Computed values

DFT-r2SCAN run on Sr4Cu2O7 (P21/c) finished: electronic part of the relative permittivity (εel) = 6.64, ionic contribution to the dielectric constant = 7.91, index of refraction = 2.58, refractive index anisotropy (Δn) = 0.311, R (below Eg) = 0.194, electronic polarizability = 28.0 Å³ per formula unit
DFT-HSE06 run on CaCrO(AsO4) (C2/c) finished: electronic part of the relative permittivity (εel) = 3.66, index of refraction = 1.91, refractive index anisotropy (Δn) = 0.155, R (below Eg) = 0.098, electronic polarizability = 10.7 Å³ per formula unit
DFT-HSE06 run on V6O7F5 (P1) finished: electronic part of the relative permittivity (εel) = 4.91, index of refraction = 2.22, refractive index anisotropy (Δn) = 0.340, R (below Eg) = 0.143, electronic polarizability = 26.1 Å³ per formula unit
DFT-r2SCAN run on Ca2ZrSnN4 (P2/m) finished: electronic part of the relative permittivity (εel) = 7.59, ionic contribution to the dielectric constant = 50.9, index of refraction = 2.75, refractive index anisotropy (Δn) = 0.350, R (below Eg) = 0.218, electronic polarizability = 17.4 Å³ per formula unit
DFT-r2SCAN run on Sr4Al6MoO16 (I-4m2) (remark: has imaginary modes) finished: electronic part of the relative permittivity (εel) = 2.65, index of refraction = 1.63, refractive index anisotropy (Δn) = 0.007, R (below Eg) = 0.057, electronic polarizability = 35.9 Å³ per formula unit, wavenumber of the highest-lying longitudinal polar phonon = 986 cm^-1
DFT-HSE06 run on Zn3Mn3O8 (C2/m) finished: electronic part of the relative permittivity (εel) = 4.92, index of refraction = 2.22, refractive index anisotropy (Δn) = 0.181, R (below Eg) = 0.143, electronic polarizability = 20.0 Å³ per formula unit
DFT-HSE06 run on C12H10MnN2O6 (C2/c) finished: electronic part of the relative permittivity (εel) = 3.06, index of refraction = 1.75, refractive index anisotropy (Δn) = 0.312, R (below Eg) = 0.074, electronic polarizability = 27.3 Å³ per formula unit
r2SCAN and HSE06 run on KVP2S7 (C2) finished: electronic part of the relative permittivity (εel) = 4.66, ionic contribution to the dielectric constant = 6.93, index of refraction = 2.16, refractive index anisotropy (Δn) = 0.451, R (below Eg) = 0.135, electronic polarizability = 35.0 Å³ per formula unit
DFT-HSE06 run on ZrNiGe half-Heusler finished: electronic part of the relative permittivity (εel) = 17.7, index of refraction = 4.21, refractive index anisotropy (Δn) = 0.000, R (below Eg) = 0.380, electronic polarizability = 10.2 Å³ per formula unit
r2SCAN+U and HSE06 run on NiSiO3 (C2/c) finished: electronic part of the relative permittivity (εel) = 3.12, ionic contribution to the dielectric constant = 3.70, index of refraction = 1.77, refractive index anisotropy (Δn) = 0.046, R (below Eg) = 0.077, electronic polarizability = 5.31 Å³ per formula unit
DFT-HSE06 run on MgZn2(AsO4)2 (P21/c) finished: electronic part of the relative permittivity (εel) = 2.83, index of refraction = 1.68, refractive index anisotropy (Δn) = 0.052, R (below Eg) = 0.064, electronic polarizability = 15.5 Å³ per formula unit
DFT-HSE06 run on Ca2BiNbO6 (Cmc21) finished: electronic part of the relative permittivity (εel) = 3.63, index of refraction = 1.90, refractive index anisotropy (Δn) = 0.140, R (below Eg) = 0.097, electronic polarizability = 17.2 Å³ per formula unit
DFT-r2SCAN run on tetragonal LiInO2 finished: electronic part of the relative permittivity (εel) = 3.96, ionic contribution to the dielectric constant = 17.8, index of refraction = 1.99, refractive index anisotropy (Δn) = 0.003, R (below Eg) = 0.110, electronic polarizability = 5.17 Å³ per formula unit
DFT-HSE06 run on K2YNb5O15 (Cmmm) finished: electronic part of the relative permittivity (εel) = 4.93, index of refraction = 2.22, refractive index anisotropy (Δn) = 0.133, R (below Eg) = 0.144, electronic polarizability = 41.8 Å³ per formula unit
DFT-HSE06 run on K4Au6S5 (P-62c) finished: electronic part of the relative permittivity (εel) = 4.69, index of refraction = 2.17, refractive index anisotropy (Δn) = 0.162, R (below Eg) = 0.136, electronic polarizability = 51.0 Å³ per formula unit
DFT-HSE06 run on Ca2Sb2S5 (P21/c) finished: electronic part of the relative permittivity (εel) = 6.55, index of refraction = 2.56, refractive index anisotropy (Δn) = 0.185, R (below Eg) = 0.192, electronic polarizability = 35.0 Å³ per formula unit
DFT-HSE06 run on ScVO2(SeO3)2 (P21/c) finished: electronic part of the relative permittivity (εel) = 3.35, index of refraction = 1.83, refractive index anisotropy (Δn) = 0.119, R (below Eg) = 0.086, electronic polarizability = 18.4 Å³ per formula unit
DFT-HSE06 run on Bi2Ga4O9 (Pbam) finished: electronic part of the relative permittivity (εel) = 4.08, index of refraction = 2.02, refractive index anisotropy (Δn) = 0.061, R (below Eg) = 0.114, electronic polarizability = 23.7 Å³ per formula unit [experiment: refractive index = 2.113 (at 580 nm, middle principal value, prism method)]
DFT-HSE06 run on NiPdO3 (R-3) finished: electronic part of the relative permittivity (εel) = 7.89, index of refraction = 2.81, refractive index anisotropy (Δn) = 0.197, R (below Eg) = 0.225, electronic polarizability = 8.57 Å³ per formula unit
DFT-HSE06 run on Bi3Ga5O12 (Ia-3d) finished: electronic part of the relative permittivity (εel) = 4.73, index of refraction = 2.18, refractive index anisotropy (Δn) = 0.000, R (below Eg) = 0.137, electronic polarizability = 32.6 Å³ per formula unit
DFT-HSE06 run on HfSnGe2O7 (C2) finished: electronic part of the relative permittivity (εel) = 3.91, index of refraction = 1.98, refractive index anisotropy (Δn) = 0.075, R (below Eg) = 0.108, electronic polarizability = 17.5 Å³ per formula unit
DFT-HSE06 run on NH4Be2(BO3)F2 (R3) finished: electronic part of the relative permittivity (εel) = 2.19, index of refraction = 1.48, refractive index anisotropy (Δn) = 0.077, R (below Eg) = 0.037, electronic polarizability = 7.27 Å³ per formula unit
DFT-r2SCAN run on Ca3Be2(HPO4)2(PO4)2·4H2O (P-1) finished: electronic part of the relative permittivity (εel) = 2.52, ionic contribution to the dielectric constant = 4.73, index of refraction = 1.59, refractive index anisotropy (Δn) = 0.030, R (below Eg) = 0.052, electronic polarizability = 30.7 Å³ per formula unit [experiment: refractive index = 1.562 (parafransoletite, at 589 nm, least principal value)]
DFT-r2SCAN run on Ag3CrO4Cl (P4/nmm) (remark: has imaginary modes) finished: electronic part of the relative permittivity (εel) = 5.55, index of refraction = 2.36, refractive index anisotropy (Δn) = 0.057, R (below Eg) = 0.163, electronic polarizability = 20.5 Å³ per formula unit, wavenumber of the highest-lying longitudinal polar phonon = 917 cm^-1
r2SCAN+rVV10 and PBEsol+U run on Ba3V2Se3S4 (P63) finished: electronic part of the relative permittivity (εel) = 7.35, ionic contribution to the dielectric constant = 7.01, index of refraction = 2.71, refractive index anisotropy (Δn) = 0.183, R (below Eg) = 0.213, electronic polarizability = 52.8 Å³ per formula unit
DFT-HSE06 run on GaS (P-6m2) finished: electronic part of the relative permittivity (εel) = 5.73, index of refraction = 2.39, refractive index anisotropy (Δn) = 0.322, R (below Eg) = 0.169, electronic polarizability = 6.30 Å³ per formula unit [experiment: GaS (P63/mmc): refractive index = 2.715 (at 633 nm); GaS (hexagonal, P63/mmc): electronic permittivity = 6.7 (in the basal plane)]
DFT-HSE06 run on MnZrO4 (P2/c) finished: electronic part of the relative permittivity (εel) = 6.07, index of refraction = 2.46, refractive index anisotropy (Δn) = 0.228, R (below Eg) = 0.178, electronic polarizability = 9.28 Å³ per formula unit
DFT-HSE06 run on BiSeCl (Pnma) finished: electronic part of the relative permittivity (εel) = 7.77, index of refraction = 2.79, refractive index anisotropy (Δn) = 0.476, R (below Eg) = 0.223, electronic polarizability = 13.2 Å³ per formula unit
DFT-HSE06 run on ScAlO3 (P21/m) finished: electronic part of the relative permittivity (εel) = 3.15, index of refraction = 1.78, refractive index anisotropy (Δn) = 0.092, R (below Eg) = 0.078, electronic polarizability = 5.91 Å³ per formula unit
DFT-HSE06 run on Fe4O3F5 (Cmcm) finished: electronic part of the relative permittivity (εel) = 4.20, index of refraction = 2.05, refractive index anisotropy (Δn) = 0.513, R (below Eg) = 0.118, electronic polarizability = 16.6 Å³ per formula unit
DFT-HSE06 run on CaWON2 (Pmc21) finished: electronic part of the relative permittivity (εel) = 6.67, index of refraction = 2.58, refractive index anisotropy (Δn) = 0.615, R (below Eg) = 0.195, electronic polarizability = 10.0 Å³ per formula unit
DFT-r2SCAN run on SmTaO4 (P2/c) finished: electronic part of the relative permittivity (εel) = 4.33, ionic contribution to the dielectric constant = 10.8, index of refraction = 2.08, refractive index anisotropy (Δn) = 0.105, R (below Eg) = 0.123, electronic polarizability = 9.67 Å³ per formula unit